Simulation summary

compound	symmetry	system	method	remark	result	observed
tetragonal ZrPt8	I4/mmm	-	r²SCAN	-	incompressibility 254 GPa	-
Ti5Si3Ge2	Cm	on the lattice of Sn5Si3Ge2	r2SCAN+rVV10	-	N(E) within ~0.2 eV of E_F 1.012 states/eV per atom	-
AuGaSSe	P3m1	on the lattice of InGaSSe	rev-vdW-DF2	-	mean nearest-neighbour (NN) spacing 2.473 Å; mean distance d_avg of the 4 nearest atoms from the Au site 2.507 Å	-
rhombohedral PSb2Te4	R-3m	-	LDA	-	minimum optical phonon frequency ω_min at the Γ point (imaginary modes negative) 46.29 1/cm	-
Cu4Al2InBS8	C2	+1% biaxial strain in the (001) plane	r²SCAN	-	volume per atom 18.1 A^3/atom	-
cubic In4Hg3CdLa4Mg4	P-43m	-	PBEsol	doubtful: differences from other cells or methods may come from unequal k-meshes, smearings or other settings	polycrystalline shear modulus in the Voigt-Reuss-Hill approximation 15.58 GPa; Young's modulus (Voigt–Reuss–Hill average) 42.71 GPa; single-crystal elastic constant C11 70.35 GPa; single-crystal elastic constant C12 47.42 GPa; single-crystal elastic constant C44 19.14 GPa	-
ZrSi5N8	I-4	-	HSE06	-	calculated min. direct gap 4.729 eV	-
UNi2Al3	P6/mmm	-	PBEsol+SOC	not the ground state; doubtful	calculated band-gap energy 0.00 eV	band gap = 0 eV (a metal, no gap)
tetragonal Al4FeTi3	P4/mmm	-	r²SCAN	-	N(E) within ~0.2 eV of E_F 0.797 states/eV per atom	-
InAl3P2SbAs	Cm	+2% biaxial strain in the (100) plane	HSE06	-	lattice parameter a 13.40 Å; b lattice parameter 4.180 Å; c-axis lattice parameter 7.260 Å; ρ 3.771 g/cm3; mean nearest-neighbour (NN) spacing 2.449 Å; shortest As nearest-neighbour distance 2.473 Å	-
cubic Ag2Pd6B	Fm-3m	-	PBEsol	-	minimum optical phonon frequency ω_min at the Γ point (imaginary modes negative) 68.45 1/cm	-
rhombohedral GaInPSb	R3m	under uniaxial strain of +1.5% in the [11-20] direction	r²SCAN	-	volume per atom 27.6 A^3/atom	-
orthorhombic Cr2Zr2CN3	Imm2	ferromagnetic (001) planes stacked antiferromagnetically	TM	-	N(E) within ~0.4 eV of E_F 0.455 states/eV per atom; maximum atom-resolved spin moment 1.058 μ_B	-
α-PbO2-type GeO2	Pbcn	-3% biaxial strain in the (010) plane	PBEsol+D3(BJ)	-	calculated min. direct gap 2.228 eV	unstrained GeO2 (rutile, P42/mnm): band gap = 4.68 eV
Mo2IrO6	P-3m1	-	LDA	not the ground state	calculated band-gap energy 0.00 eV	-
tetragonal SnSrO3	I4/mcm	-3% equibiaxial strain in (001)	BLYP+D3(BJ)	-	calculated band-gap energy 2.27 eV	SnSrO3 (Pnma): optical gap = 3.88 eV (298 K, direct allowed, undoped sample, UV-visible absorption)
trigonal GaNiKF6	P312	-	PBEsol	-	calculated band-gap energy 1.71 eV	-
tetragonal AlLaBaO4	I4mm	-	HSE06	-	calculated min. direct gap 4.378 eV	-
monoclinic Rh2SrSiGe	Cm	-	PET-MAD-S 1.6 (machine-learned potential)	-	volume per atom 18.7 A^3/atom	-
trigonal AlOsKH6	P312	-	GW (G0W0@r2SCAN)	-	calculated min. direct gap 4.025 eV	-
rhombohedral BiLu3O6	R-3	-	SevenNet-0 (machine-learned potential)	-	single-crystal elastic constant C44 51.63 GPa; Poisson's ratio ν_H in the Hill approximation 0.333; longitudinal sound velocity v_l (polycrystalline) 4.753 km/s; speed of sound (shear waves, polycrystal) 2.379 km/s; Debye characteristic temperature from elastic data 322.7 K	-
rhombohedral AlLa2Te	R-3m	-	HSE06	-	calculated band-gap energy 0.00 eV	-
rhombohedral ordered In0.5Ga0.5As	R-3m	-	PET-OMat-S (machine-learned potential)	-	volume per atom 21.6 A^3/atom	-
Li2TiF6	P42/mnm	+0.8% biaxial strain in the (100) plane	GW (G0W0@r2SCAN)	-	calculated min. direct gap 8.770 eV	-
Pd2AuAgSn4	P-3m1	-	HSE12	-	volume per atom 21.3 A^3/atom	-
tetragonal PtF4	I41md	under uniaxial strain of +1.5% in the [110] direction	BLYP	doubtful: the cells may differ in a second way, such as a distortion that only some of them made, so their differences needn't come from the stated change	electron effective mass m* 4.47 m_e	-
tetragonal Sn2CaBa2O7	I4/mmm	at 10 GPa	HSE06	-	calculated min. direct gap 5.235 eV	-
WV3C2N2	P-6m2	-	r²SCAN	doubtful	E_f -0.61 eV per atom	-
orthorhombic CuRu4Ta3	Pmmm	under uniaxial strain of +2% in the [001] direction	r²SCAN	-	volume per atom 15.2 A^3/atom	-
orthorhombic PtRu2W	Amm2	-	TPSS	-	N(E) within ~0.2 eV of E_F 0.765 states/eV per atom	-
orthorhombic AgCNS	Pnnm	+3% (001) biaxial strain, out-of-plane dimension fixed	PBEsol	-	electron effective mass m* 0.67 m_e	-
ZnGeO3	R32	-	PBEsol	-	volume per atom 9.8 A^3/atom	-